Compound; Symmetry; Case; lab value; Functional; Remark; Result
LaMnNP; P4/nmm; opposite spins on successive (001) layers; -; HSE06; -; mean atomic volume 14.9 Å^3/atom
arsenic monoselenide; P2_1/c; uniaxial strain ε = +1% along [010]; "AsSe (P21/c): a = 6.73 Å (single crystal, single-crystal X-ray diffraction, on the paper's own axes); unstrained AsSe (monoclinic, P21/c): density 4.811 g/cm³"; r2SCAN+D3(BJ); -; "lattice parameter along the a axis 6.731 angstrom; unit-cell edge length b 13.99 angstrom; cell length c 9.973 angstrom; density 4.746 g/cm^3; avg. NN distance rNN 2.386 angstrom; shortest As–neighbor distance in the first coordination shell 2.380 angstrom"
VCuTe2; P2_1/m; moments aligned in the same direction; -; PBEsol; -; "largest single-site spin moment (m_max) 1.877 Bohr magnetons; DOS near EF (about ±0.4 eV) 0.461 states/eV per atom; DOS spin polarization near EF 36.41 %"
Pb3Cd3S2Se4; P-3m1; -; -; PBEsol; -; E_form -0.51 eV/atom
CuO2F; C2221; -1% biaxial strain in the (001) plane; -; r2SCAN+D3(BJ); -; "lattice parameter along the a axis 5.635 angstrom; unit-cell edge length b 6.220 angstrom; cell length c 4.625 angstrom; density 4.692 g/cm^3; avg. NN distance rNN 1.597 angstrom; shortest F–neighbor distance in the first coordination shell 1.898 angstrom"
Y2GaAl4Si; Amm2; -; -; r2SCAN; -; B0 77 GPa
MoReSe4; -; nanosheet, uniaxial Δa/a0 = +0.5%, with a the shortest lattice vector; -; r2SCAN; -; "DOS near EF (about ±0.2 eV) 0.524 states/eV per atom; energy difference ΔE with respect to the unstrained lattice 0.168 meV atom⁻¹; in-plane uniaxial stress (+ tensile, − compressive) 0.318 N/m"
W3TaSi8; Cmmm; -; -; rev-vdW-DF2; doubtful: it includes the strain energy of another functional's geometry; E_form -0.30 eV/atom
ordered Ba0.25Sr0.5Ca0.25S; Cmmm; under biaxial strain of -1% in the (001) plane; -; MS0; -; computed band gap 2.89 eV
ordered Sr2Ir2GaSi0.5Ge0.5; I4mm; uniaxial strain ε = +1.2% along [100]; -; PBEsol; -; "DOS near EF (about ±0.4 eV) 0.474 states/eV per atom; energy difference ΔE with respect to the unstrained lattice 1.479 meV atom⁻¹; uniaxial tensile stress (negative in compression) 1.785 GPa"
MoRu12; Im-3; -; -; PBEsol; -; mean atomic volume 14.0 Å^3/atom
Pt10CdIn; Cmmm; under biaxial strain of -0.8% in the (001) plane; -; r2SCAN; -; "lattice parameter along the a axis 3.983 angstrom; unit-cell edge length b 11.95 angstrom; cell length c 7.974 angstrom; density 19.06 g/cm^3; avg. NN distance rNN 2.786 angstrom; shortest In–neighbor distance in the first coordination shell 2.800 angstrom"
ordered Mg0.5Zn0.5O; P3m1; uniaxial strain ε = +1.5% along [11-20]; -; r2SCAN; -; mean atomic volume 11.9 Å^3/atom
tin carbide; R3m; -; -; r2SCAN; -; mean atomic volume 16.1 Å^3/atom
Ta4Ir5Bi5; I-4; -; -; HSE06; -; mean atomic volume 22.0 Å^3/atom
silver thioarsenate; Pmn2_1; pressurized to 2 GPa; Ag3AsS4 (Pmn21) at ambient pressure: volume 22.33 Å³/atom (diffraction); HSE06; -; mean atomic volume 22.1 Å^3/atom
HfNbCPb; P-3m1; -; -; r2SCAN; -; E_form -0.58 eV/atom
Li3LuBi2; P-3m1; -; -; SevenNet-0 (machine-learned potential); without LO-TO splitting; maximum zone-center phonon frequency (no LO-TO splitting) 303 cm^-1
C22H18O2; P-1; pressurized to 3 GPa; C22H18O2 (P-1): a = 8.128, b = 9.465, c = 10.758 Å (single crystal, 100 K, single-crystal X-ray diffraction, on the paper's own axes); rVV10; -; "lattice parameter along the a axis 7.833 angstrom; unit-cell edge length b 9.064 angstrom; cell length c 9.788 angstrom; density 1.583 g/cm^3; avg. NN distance rNN 1.145 angstrom; shortest C–neighbor distance in the first coordination shell 1.082 angstrom"
CeScNi2Bi2; P-4m2; same cell size and shape as LaCeNi2Bi2; -; r2SCAN; -; largest single-site spin moment (m_max) 0.944 Bohr magnetons
V2CrRuN4; P3m1; -3.6% uniaxial deformation along [1-100], cell otherwise fixed; -; r2SCAN-L; -; computed band gap 0.00 eV
LaWN3; C2/m; -; -; PBEsol; -; mean atomic volume 15.7 Å^3/atom
HfIr7; Fm-3m; -; -; GFN1-xTB (tight binding); -; "vL (polycrystal) 3.835 km/s; polycrystalline transverse sound velocity 2.184 km/s; elastic Debye temperature θD 284.8 K"
Al3B4P5As2; Imm2; under biaxial strain of -1.5% in the (010) plane; -; PET-OMAD-S+D3(BJ) (machine-learned potential); -; "energy difference ΔE with respect to the unstrained lattice 5.745 meV atom⁻¹; average in-plane stress (tensile positive) -4.058 GPa"